DFT results

β-NiAl; PET-OMat-S (machine-learned potential) (remark: without LO-TO splitting); highest optical phonon frequency at Γ 293 1/cm
Al4 As2 P1 Sb1 in P3m1, trigonal; MACE-MPA-0+D3(BJ) (machine-learned potential) (remark: without LO-TO splitting); highest optical phonon frequency at Γ 439 1/cm
In4 S2 Se1 Te1 in P3m1, trigonal; PBE+D3(BJ) (remark: without LO-TO splitting); highest optical phonon frequency at Γ 255 1/cm
As1 Cl1 Ga2 in Pmn2_1, orthorhombic, (001) in-plane biaxial strain of +2%; PET-MAD-S 1.6 (machine-learned potential) (remark: without LO-TO splitting); highest optical phonon frequency at Γ 290 1/cm
LiAgGa2 in Fm-3m; SevenNet-l3i5 (machine-learned potential) (remark: without LO-TO splitting); highest optical phonon frequency at Γ 238 1/cm
Ni1 W1 in R-3m, rhombohedral; GGA-PBE (remark: without LO-TO splitting); highest optical phonon frequency at Γ 245 1/cm
Au1 Bi1 F4 in Cmmm, orthorhombic; RPBE (remark: doubtful: it relaxed to a cell whose proportions differ from the given one's by over 8%; without LO-TO splitting); highest optical phonon frequency at Γ 394 1/cm
hcp Mg in P63/mmc, +1% biaxial strain in the (0001) plane; GGA-PBE (remark: without LO-TO splitting); highest optical phonon frequency at Γ 257 1/cm; vs measured: unstrained Mg (hcp, P63/mmc): highest zone-centre phonon 7.23 THz (290 K, Γ3+ mode, from force-constant fit to measured phonon data)
Bi1 O6 Pb2 Ta1 in Amm2, orthorhombic; SevenNet-0 (machine-learned potential) (remark: without LO-TO splitting); highest optical phonon frequency at Γ 778 1/cm
TaNbN2 in P-6; PET-OMAD-S (machine-learned potential) (remark: without LO-TO splitting); highest optical phonon frequency at Γ 710 1/cm
Al1 N1, (0001) in-plane biaxial strain of -1.5%; GGA-PBE (remark: without LO-TO splitting); highest optical phonon frequency at Γ 720 1/cm; vs measured: Al1 N1 (F-43m): highest zone-centre phonon 646 cm⁻¹ (film, infrared spectroscopic ellipsometry)
Al4SbAs3 in P-43m, +1.5% biaxial strain in the (001) plane, other dimensions held; r²SCAN (remark: without LO-TO splitting); highest optical phonon frequency at Γ 383 1/cm
Hf1 O2 in P4_2/nmc, tetragonal; GGA-PBE (remark: without LO-TO splitting); highest optical phonon frequency at Γ 659 1/cm; vs measured: Hf1 O2 (monoclinic, P21/c): highest zone-centre phonon 774 cm⁻¹ (highest Raman-active mode, Raman spectroscopy)
Se1 Te1 W1 in P6_3mc, hexagonal, -2.25% (0001) biaxial strain, out-of-plane dimension fixed; PBE+D3(BJ) (remark: without LO-TO splitting); highest optical phonon frequency at Γ 286 1/cm
As1 Ga1 P1 Sb1 in R3m, rhombohedral; GGA-PBE (remark: without LO-TO splitting); highest optical phonon frequency at Γ 331 1/cm
ScPdSn in F-43m; DFT-LDA (remark: without LO-TO splitting); highest optical phonon frequency at Γ 215 1/cm